DFT results

rutile GeO2 (P42/mnm), (100) surface, 9.0 Å film
functional: GGA-PBE
E_vac − E_CBM: 6.45 eV

Pd3Co5N2 (I4/mmm, No. 139)
functional: GGA-PBE
ρ: 9.250 g/cm^3
average nearest-neighbor distance ⟨dNN⟩: 2.075 angstrom
a-axis length: 5.382 angstrom
length of lattice vector c: 7.958 angstrom
average distance from Co to its 2 nearest neighbors: 1.901 angstrom
average distance from Pd to its 2 nearest neighbors: 2.492 angstrom

HfTiSi2, (010) film, about 10 Å thick (on the ordered crystal's own axes), with Ta for the outermost Hf
functional: GGA-PBE
average nearest-neighbor distance ⟨dNN⟩: 2.505 angstrom
height difference Δz between the highest and lowest atoms: 9.303 angstrom
dNN between a substituted site and the rest of the film: 2.472 angstrom

rhombohedral lanthanum aluminum oxide
functional: LAK
cell volume per atom: 11.1 A^3/atom
measured: volume 11.05 Å³/atom (diffraction)

wurtzite cadmium(II) sulfide, neutral sulfur vacancy (VS), in the cadmium-rich limit, using a cell of 36 atoms
functional: GGA-PBEsol
defect formation energy: 1.54 eV

GeSi2N4 (I-42d, No. 122), neutral nitrogen self-interstitial (N_i), 28-atom supercell
functional: PBE+D3(BJ)
net spin magnetisation per cell: 1 μB
highest spin magnetic moment among all atomic sites: 0.222 μB

ordered Ge0.5Si0.5S2 (I-4, No. 82), chlorine-on-sulfur substitution (ClS), site fraction 1/20
functional: GGA-PBEsol
net spin magnetisation per cell: 1 μB
highest spin magnetic moment among all atomic sites: 0.166 μB

bismuth iodide (BiI3), free-standing 2D crystal
functional: LDA
valence band maximum below the vacuum level: 6.37 eV

indium metal (In) (P63/mmc, No. 194)
functional: r²SCAN
density of states within about 0.2 eV of the Fermi energy: 0.424 states/eV per atom
Fermi velocity averaged over the Fermi surface: 11.38 10⁵ m/s

ordered RuGe0.5Si0.5 (P21, No. 4), (100) face, film 9.6 angstroms in thickness
functional: r²SCAN
electron work function: 4.63 eV

SnGe2SeTe2 (Cm, No. 8), phosphorus-on-tellurium substitution (PTe) (site 1 of 2), site fraction 1/8
functional: r²SCAN
substitution energy: 0.71 eV

PtHfGe2 (Pmn21, No. 31)
functional: r2SCAN+SOC
density of states within about 0.2 eV of the Fermi energy: 0.333 states/eV per atom

Au4Ti (I4/m, No. 87), (001) face, film 4.0 angstroms in thickness
functional: GGA-PBEsol
average nearest-neighbor distance ⟨dNN⟩: 2.659 angstrom
film thickness (nucleus to nucleus): 2.106 angstrom
shortest interatomic distance: 2.659 angstrom

Cu (Fm-3m), (311) surface, 10.8 Å film
functional: GGA-PBEsol
average nearest-neighbor distance ⟨dNN⟩: 2.467 angstrom
film thickness (nucleus to nucleus): 9.435 angstrom
shortest interatomic distance: 2.435 angstrom

GaInNAs (R3m, No. 160), (11-20) face, film 5.4 angstroms in thickness
functional: GGA-PBEsol
E_vac − E_CBM: 4.46 eV

SnGeSiN4 (P21/m, No. 11), (010) face, film 4.7 angstroms in thickness
functional: r2SCAN+D3(BJ)
E_vac − E_CBM: 5.64 eV

In2GeSiO7 (Cm, No. 8)
functional: GGA-PBEsol
average distance from In to its 6 nearest neighbors: 2.176 angstrom

PtPd5Si3 (Amm2), neutral Si-on-Pt antisite, 36-atom cell, from the pure elements
functional: GGA-PBE
defect formation energy: 2.06 eV

MgZnTe2 (P3m1), (11-20) surface, 6.7 Å film
functional: PBE0@PBE
valence band maximum below the vacuum level: 6.49 eV

BeSiP2, thin (11-20)-oriented layer, thickness: approx. 11 Å, indexing: ordered cell, substitution: Sb for outermost P
functional: HSE03
calculated smallest direct gap: 1.189 eV

AlGa2As3 (Cmc21, No. 36), (010) face, film 10.4 angstroms in thickness
functional: GGA-PBEsol
valence band maximum below the vacuum level: 5.07 eV

beta-cuprous mercuric iodide (I-42m, No. 121), (101) face, film 16.2 angstroms in thickness
functional: MACE-MPA-0 (machine-learned potential)
γ_surf: 0.06 J m⁻²

ordered Sn0.375Si0.125Ge0.5 (P-43m, No. 215), aluminum-on-tin substitution (AlSn), site fraction 1/12
functional: r²SCAN
a-axis length: 5.953 angstrom
⟨dNN⟩ (dopant site, 4-fold coordination): 2.491 angstrom
ΔV/V (per-atom volumes): -1.264 %

TiWSiGe (Pmm2, No. 25)
functional: r2SCAN+rVV10
density of states within about 0.4 eV of the Fermi energy: 0.409 states/eV per atom

ordered TiS0.5Te1.25Se0.25, free-standing 2D crystal
functional: LDA
remark: doubtful
electron work function: 5.00 eV

WMoTe4 (Pmma), sheet, 1 layer
functional: rev-vdW-DF2
E_form: -0.07 eV/atom

ordered In0.5Ga0.5N (P-4m2, No. 115), neutral indium vacancy (VIn), 32-atom supercell
functional: GGA-PBE
average outward relaxation of the first-neighbor shell around the defect: 0.137 angstrom
largest displacement magnitude among host-lattice atoms: 0.154 angstrom

Ni3Sn4 (C2/m), (001) surface, 14.9 Å film
functional: MACE-MPA-0 (machine-learned potential)
γ_surf: 0.84 J m⁻²

CuNiCo (Imm2, No. 44)
functional: GGA-PBE
a-axis length: 2.499 angstrom
b lattice parameter: 3.578 angstrom
length of lattice vector c: 7.528 angstrom
ρ: 8.940 g/cm^3
average nearest-neighbor distance ⟨dNN⟩: 2.487 angstrom
shortest interatomic distance: 2.486 angstrom

β-tin(IV) nitride
functional: GGA-PBE
cell volume per atom: 17.6 A^3/atom

Fe3Co3O8 (R-3m), V substituting for Fe (6-fold site), 1 in 6
functional: GGA-PBEsol
remark: doubtful
a-axis length: 5.726 angstrom
length of lattice vector c: 13.89 angstrom
⟨dNN⟩ (dopant site, 6-fold coordination): 1.955 angstrom
ΔV/V (per-atom volumes): 1.116 %

CdHgSTe (R3m)
functional: PBEsol0
calculated maximum gap around the Fermi energy: 0.958 eV
calculated electronic gap between occupied and empty levels: 0.958 eV